Compound  Space group  Case  Theory  V/N [Å3/atom]  experimental value
C<sub>2</sub>NbTa  P4/mmm  -  PBE  11.2  -
beta-NaS  P63/mmc  +2% biaxial strain in the (0001) plane  PBEsol  22.4  unstrained NaS (R-3m): volume 26.23 Å³/atom (diffraction)
Fe7Co4Mn3  P4/mmm  -  PBE  11.4  -
Ag<sub>2</sub>CdMg  Fm-3m  -  r²SCAN  18.3  volume 18.29 Å³/atom (diffraction)
SeTe<sub>2</sub>Y<sub>2</sub>  P-6m2  -  r²SCAN  35.8  -
GeNi<sub>4</sub>Si<sub>3</sub>  P2<sub>1</sub>  at 10 GPa  PBE  11.3  -
Ru2PtNiAl4  R-3m  -  PBE  13.4  -
Bi<sub>2</sub>I<sub>3</sub>P<sub>3</sub>Sb<sub>2</sub>  Cm  -1% biaxial strain in the (001) plane  PBE+D3(BJ)  30.1  -
MgPbZn<sub>2</sub>Te<sub>4</sub>  P-4m2, No. 115  -  MACE-MPA-0 (machine-learned potential)  35.3  -
Ge<sub>7</sub>Si<sub>4</sub>Sn<sub>3</sub>  R3m  R3m order with 14% unlike pairs  PBEsol  24.2  -
GePSbZn<sub>2</sub>  P4mm  -  MACE-MPA-0 (machine-learned potential)  22.5  -
As<sub>3</sub>Ga<sub>2</sub>In  Imm2  -  GFN1-xTB (tight binding)  24.4  -
BiSb3Se2Te4  Cm  -  PBE+D3(BJ)  30.2  -
CSb<sub>4</sub>Zr<sub>4</sub>  I4/mmm  -  LDA  29.2  -
N<sub>2</sub>Na<sub>5</sub>NiS  P4/mmm  -  PBEsol  19.5  -
InLa<sub>3</sub>N<sub>6</sub>Sc<sub>2</sub>  P3m1  -  PBE  15.2  -
Mn2NCl  P3m1  spins ferromagnetic  PBEsol  12.5  -
SnTiO2Se  Pmm2  -  vdW-DF-cx  17.2  -
BIn<sub>2</sub>OTi<sub>4</sub>  P-3m1  -  r²SCAN  15.4  -
Co2SiO4  Fd-3m  -  PBEsol  9.4  Co2SiO4 (Pnma): volume 10.51 Å³/atom (55 K, diffraction)
Si3Ge5  P-43m  +0.5% biaxial strain in the (001) plane  CHGNet 0.3.0 (machine-learned potential)  22.6  -
S<sub>2</sub>Se<sub>4</sub>Sn<sub>2</sub>Ti  P3m1  +2% uniaxial strain along [11-20]  CHGNet 0.3.0+D3(BJ) (machine-learned potential)  22.4  -
PbS<sub>2</sub>Sn  R-3m  +0.5% biaxial strain in the (11-20) plane  LDA  23.9  -
Cd<sub>2</sub>Mg<sub>3</sub>O<sub>8</sub>Zn<sub>3</sub>  P3m1  +1.5% uniaxial strain along [1-100]  PBE  13.4  -